First-principles data

crystal, space group, system, theory, remark, result, measured
Ni₅Pt₄Fe₂Mn, Pmm2, uniaxial strain ∥ [100]: -1.5%, PBEsol, -, electronic DOS in a window of about ±0.4 eV centered on the Fermi energy 0.867 states/eV per atom; spin polarization ratio near the Fermi energy -30.90 %; maximum local spin moment 3.432 μB; strain energy per atom 1.596 meV atom⁻¹; longitudinal stress in uniaxial tension (+) or compression (−) -2.684 GPa, -
silicon, C2/m, "biaxially strained by +1.6% in the (001) plane, cell otherwise fixed", PET-OMat-S (machine-learned potential), -, lowest Γ-point phonon frequency excluding acoustic modes (imaginary reported as negative) 112.1 cm⁻¹, -
C14 Laves phase Fe₂Nb, -, (0001) plane strained biaxially by -4.5%, PBE, doubtful, magnetic moment 0.21 μ_B/atom, -
RbYAl8, C2/m, +1.5% biaxial strain in the (010) plane, LDA, -, volume 21.1 Å³/atom, -
Ti₂ZrBa₃O₉, Amm2, -, PBE, -, distance from Zr to its farthest first-shell neighbor 2.225 Å, -
lanthanum yttrium oxide, P3m1, uniaxial strain ∥ [11̄00]: +2.4%, SevenNet-0 (machine-learned potential), -, strain energy per atom -0.305 meV atom⁻¹; longitudinal stress in uniaxial tension (+) or compression (−) -0.005 GPa, -
TiSnBa₂O₆, P4/mmm, (110) plane strained biaxially by -1%, rigid-ion Morse (force field), -, volume 13.3 Å³/atom, -
ReNbS₄, -, atomically thin sheet, MACE-MPA-0 (machine-learned potential), without LO-TO splitting, highest-frequency Γ mode without LO–TO splitting 365 cm⁻¹, -
TiSiC₂, P3m1, -, SevenNet-0 (machine-learned potential), -, elastic constant C44 34.68 GPa; polycrystalline Poisson's ratio ν (Hill average) 0.377; longitudinal sound speed in the polycrystalline material 9.155 km s⁻¹; polycrystalline transverse sound velocity 4.064 km s⁻¹; Debye temperature Θ_D from the average sound velocity 601.9 K, -
Mo2Nb2Se3Te5, -, sheet, PBE, -, electronic DOS in a window of about ±0.2 eV centered on the Fermi energy 0.441 states/eV per atom, -
AgTe₂Se, I4/mmm, uniaxial strain ∥ [001]: -1.5%, PBEsol, without LO-TO splitting, highest-frequency Γ mode without LO–TO splitting 141 cm⁻¹, -
V₂NbHfTa₂C₄, Pm, -, AM05, -, electronic DOS in a window of about ±0.2 eV centered on the Fermi energy 0.269 states/eV per atom, -
Sn₃HfO₈, C222, "biaxially strained by -2.25% in the (001) plane, cell otherwise fixed", r2SCAN, -, "strain energy per atom 17.57 meV atom⁻¹; average in-plane normal stress (+ tensile, − compressive) -8.992 GPa", -
AlBAs₂, P3̄m1, -, PBE+D3(BJ), -, electronic DOS in a window of about ±0.2 eV centered on the Fermi energy 0.337 states/eV per atom, -
Sc3InN4, R-3m, -3% biaxial strain in the (0001) plane, PET-OMAD-S+D3(BJ) (machine-learned potential), -, volume 10.7 Å³/atom, -
Cs2Sc2Co2O7, C2/m, -, PBE+U, -, formation enthalpy -2.12 eV/atom, -
SnGeSSe, -, "atomically thin sheet, in-plane strain: +4%, biaxial", HSEsol, "doubtful: the k-points may have missed a band edge, or a crossing of bands", E_vac − E_VBM 5.56 eV, -
Sn₂Cd₆Se₇Te, Pm, -, PET-OMAD-S (machine-learned potential), -, formation enthalpy -0.44 eV/atom, -
Au₂Mn, I4/mmm, (001) plane strained biaxially by -3%, MACE-MPA-0 (machine-learned potential), -, volume 16.9 Å³/atom, -
TiHfPb₂O₆, I4mm, -, PBEsol, -, formation enthalpy -2.50 eV/atom, -
GaY₃N₄, R3̄m, -, vdW-DF-cx, -, volume 13.3 Å³/atom, -
TaWC₂, R3̄m, -, PBEsol, -, volume 10.6 Å³/atom, -
t-tellurium, -, -, PBE+D3(BJ), -, volume 31.9 Å³/atom, volume 33.77 Å³/atom (diffraction)
Zn₃V, Pm3̄m, -, WC, -, volume 13.4 Å³/atom, volume 14.24 Å³/atom (diffraction)